Simulation summary

Compound  Symmetry  System  measured  Functional  Remark  Result
Sn2S3Se  -  sheet, +6% uniaxial strain along a shortest lattice vector, other dimensions held  -  HSE06  -  E_vac − E_CBM 5.34 eV
manganese monoxide (MnO)  I4̄m2  -  MnO (phase not stated): ordered moment = 4.58 μB (for Mn, type-II antiferromagnetic phase)  HSE06  -  max. atomic spin moment m_s 3.799 μB
6H-SiC  P63mc  -  SiC (3C, F-43m): smallest direct gap = 6.0 eV (298 K)  GFN1-xTB (tight binding)  -  computed minimum direct energy gap 2.961 eV
Ga₃PAsSb  P3m1  -1.5% biaxial strain in the (0001) plane  -  PBEsol  -  E(ε) − E(0) 5.321 meV per atom; mean biaxial stress (tension positive) -2.324 GPa
TaVS₅  Pmm2  -  -  LDA  -  electronic DOS in a window of about ±0.4 eV centered on the Fermi energy 0.641 states/eV per atom; spin polarization near the Fermi level 7.07 %; max. atomic spin moment m_s 0.392 μB
SnCdO₂  P4mm  -  -  vdW-DF-cx  doubtful: the average over energy may be far from the value at the Fermi level itself, and can even change the other way  electronic DOS in a window of about ±0.4 eV centered on the Fermi energy 0.300 states/eV per atom
Ti2MnOs  Fm-3m  at 1.5 GPa  -  SevenNet-0 (machine-learned potential)  without LO-TO splitting  maximum zone-center phonon frequency (no LO-TO splitting) 242 cm-1
PbGa₂O₄  Cc  +1.5% biaxial strain in the (001) plane  -  PBE  -  maximum first-shell bond length around lead 2.440 angstrom; out-of-plane strain ε_⊥ for the (001) orientation -0.873 %
Al₂AsSb  R3m  +0.75% biaxial strain in the (0001) plane  -  PBE+D3(BJ)  without LO-TO splitting  maximum zone-center phonon frequency (no LO-TO splitting) 359 cm-1
HfZrN₂  P4/mmm  +2% biaxial strain in the (100) plane  -  PET-OMAD-S (machine-learned potential)  -  mean atomic volume 11.9 Å³ per atom
scandium monotelluride (ScTe)  P6₃/mmc  +1% uniaxial strain along [0001]  unstrained ScTe (P63/mmc): volume = 24.71 Å³/atom (293 K, diffraction)  PET-MAD-S 1.6 (machine-learned potential)  -  mean atomic volume 25.5 Å³ per atom
germanium(IV) nitride (Ge₃N₄)  P31c  -  -  r2SCAN  -  mean atomic volume 12.4 Å³ per atom
GaAlO₃  R3c  -  -  PBE+D3(BJ)  -  CBM effective mass 0.33 m₀
BaCaNb₂O₆  Fm3̄m  on the lattice of BaSrNb2O6  -  MACE-MPA-0 (machine-learned potential)  -  longitudinal acoustic velocity (polycrystalline average) 6.651 km s⁻¹; speed of sound (shear waves, polycrystal) 3.436 km s⁻¹; Debye temperature from elastic wave velocities 475.9 K
Mg₂GeSiO₆  R3  -  -  r2SCAN  -  formation enthalpy -2.70 eV atom⁻¹
InLiH₂F₂  R3m  at 2 GPa  -  PBEsol  -  directionally averaged hole effective mass (harmonic mean) 0.764 m₀